Calculated properties

## trigonal ordered Cd0.5Hg0.5S (P3m1, no. 156), -2.4% equibiaxial strain in (10-10)
PBE results
minimum optical phonon frequency ω_min at the Γ point (imaginary modes negative): 34.30 cm^-1

## trigonal ordered Ge0.5Si2Sn0.5C2 (P3m1, no. 156), +1.5% (0001) biaxial strain, out-of-plane dimension fixed
GFN1-xTB (tight binding) results
electronic DOS in a window of about ±0.2 eV centered on the Fermi energy: 0.325 states/eV per atom
E_strain: 6.980 meV/atom
⟨σ∥⟩ (tension positive): 5.125 GPa

## W2Ru3 (R-3m)
RPBE results
electronic DOS in a window of about ±0.2 eV centered on the Fermi energy: 1.216 states/eV per atom

## cubic perovskite SrFeO3, ferromagnetic (001) sheets with alternating magnetization
PBE results
magnetization M: 0.0 Bohr magnetons per atom
experiment: SrFeO3 (Pm-3m): saturation moment per atom = 0.7 μB (in a saturating field, 4 K, pulsed-field magnetization along [111])

## hexagonal tantalum vanadium nitride (Ta2VN3) (P-6, no. 174), -0.75% equibiaxial strain in (0001)
LDA results
cell parameter a: 5.019 Å
unit-cell parameter c: 2.811 Å
D_calc: 12.31 g/cc
mean nearest-neighbour distance: 2.029 Å
shortest V–neighbor distance in the first coordination shell: 2.052 Å
distance from vanadium to the furthest atom in its first coordination sphere: 2.052 Å

## trigonal La1 Lu1 O2 S1 (P3m1, no. 156)
PBE0@PBE results
calculated band gap: 4.7 eV

## Ba2SiGeF12 (C2/m)
BLYP results
calculated band gap: 5.1 eV

## rhombohedral gold indium antimonide (Au2In3Sb) (R3m, no. 160)
PBE results
remark: doubtful: it includes the strain energy of another functional's geometry
formation energy: -0.2 eV/atom

## scandium iron chloride (ScFeCl6), sheet, +2% in-plane biaxial strain
PBE results
remark: doubtful
electron band mass: 4.97 m₀

## C15 CaPd2 (Fd-3m, no. 227)
PBE results
atomic volume: 19 Å³ per atom

## antifluorite K2SnCl6
MACE-MPA-0 (machine-learned potential) results
atomic volume: 30 Å³ per atom
experiment: volume = 27.64 Å³/atom (diffraction)

## trigonal yttrium gallium nitride (Y3GaN4) (P3m1, no. 156), at 4 gigapascals
PBE results
minimum optical phonon frequency ω_min at the Γ point (imaginary modes negative): 96.27 cm^-1

## orthorhombic sodium platinum oxide (Na2PtO2) (Immm, no. 71), +2.4% equibiaxial strain in (001)
PET-OMAD-S (machine-learned potential) results
minimum optical phonon frequency ω_min at the Γ point (imaginary modes negative): 120.4 cm^-1

## trigonal B2 N1 P1 (P3m1, no. 156)
PBE+D3(BJ) results
electronic DOS in a window of about ±0.4 eV centered on the Fermi energy: 0.217 states/eV per atom

## Li8MnO6 (R-3), at 2.5 GPa
PBEsol results
direction-averaged hole mass mh (harmonic mean): 3.736 m₀
max. atomic spin moment ms: 2.718 Bohr magnetons

## orthorhombic intermetallic NiAuSn8 (C222, no. 21)
PBE results
electronic DOS in a window of about ±0.2 eV centered on the Fermi energy: 0.378 states/eV per atom

## tetragonal intermetallic CoGa3 (P42/mnm, no. 136), +2% [100] uniaxial strain
PBE results
electronic DOS in a window of about ±0.4 eV centered on the Fermi energy: 0.395 states/eV per atom
E_strain: 3.153 meV/atom
uniaxial normal stress (compression negative): 3.136 GPa

## monoclinic B1 Co6 P1 (C2, no. 5)
PBE results
max. atomic spin moment ms: 1.380 Bohr magnetons

## Ag2AuSn (P3m1)
PBEsol results
remark: doubtful
electronic DOS in a window of about ±0.2 eV centered on the Fermi energy: 0.305 states/eV per atom

## monoclinic intermetallic AuAl2Bi2 (C2/c, no. 15), -1% [001] uniaxial strain
MACE-MPA-0 (machine-learned potential) results
atomic volume: 24 Å³ per atom

## tetragonal As1 B2 Sb1 (P-4m2, no. 115)
HSE06@PBE results
calculated smallest valence-to-conduction band gap at the same k-point: 1.442 eV

## trigonal Mg2 O4 Si1 (P-3m1, no. 164), +3% equibiaxial strain in (10-10)
HSE06+D3(BJ) results
calculated smallest valence-to-conduction band gap at the same k-point: 6.222 eV
experiment: unstrained Mg2 O4 Si1 (forsterite, Pnma): optical gap = 7.5 eV (single crystal, onset of absorption, possibly excitonic, band gap may be higher, optical transmission)

## Ta2S5 (Pbam)
PBEsol results
remark: doubtful
direction-averaged hole mass mh (harmonic mean): 0.876 m₀

## rhombohedral Al4 As1 N1 P2 (R3m, no. 160)
r2SCAN results
atomic volume: 18 Å³ per atom

## orthorhombic intermetallic MnFe2Pt4Ni5 (Pmm2, no. 25), -2% equibiaxial strain in (100)
SevenNet-l3i5 (machine-learned potential) results
E_strain: 6.806 meV/atom
⟨σ∥⟩ (tension positive): -4.581 GPa

## orthorhombic ordered LiTa0.5Nb0.5O3 (Amm2, no. 38)
r2SCAN0 results
calculated smallest valence-to-conduction band gap at the same k-point: 6.109 eV

## CsCl-type ZrOs
r2SCAN results
atomic volume: 18 Å³ per atom
experiment: volume = 17.37 Å³/atom (diffraction)

## orthorhombic cadmium zinc fluoride (Cd2ZnF6) (Immm, no. 71), at 3 gigapascals
PBEsol results
electron band mass: 0.37 m₀

## cubic copper germanide (Cu3Ge) (Pm-3m, no. 221)
PET-MAD-S 1.6 (machine-learned potential) results
Hill shear modulus: 39.25 GPa
polycrystalline Young's modulus (Hill): 106.1 GPa
stiffness matrix element C11: 155.5 GPa
stiffness matrix element C12: 101.8 GPa
stiffness matrix element C44: 50.67 GPa
Voigt-Reuss-Hill Poisson ratio ν_VRH: 0.352

## hexagonal indium copper antimonide (InCu2Sb) (P-6m2, no. 187)
SevenNet-0 (machine-learned potential) results
B0: 75 GPa

## tetragonal sodium titanium molybdenum oxide (Na2TiMoO6) (P4/mmm, no. 123)
PET-MAD-S 1.6 (machine-learned potential) results
Hill shear modulus: 102.6 GPa
polycrystalline Young's modulus (Hill): 257.5 GPa
stiffness matrix element C11: 394.2 GPa
stiffness matrix element C12: 81.33 GPa
stiffness matrix element C13: 69.13 GPa
stiffness matrix element C33: 352.6 GPa

## SrNi2As2 (I4/mmm)
RPBE results
remark: without LO-TO splitting
ω_max(Γ): 220 cm^-1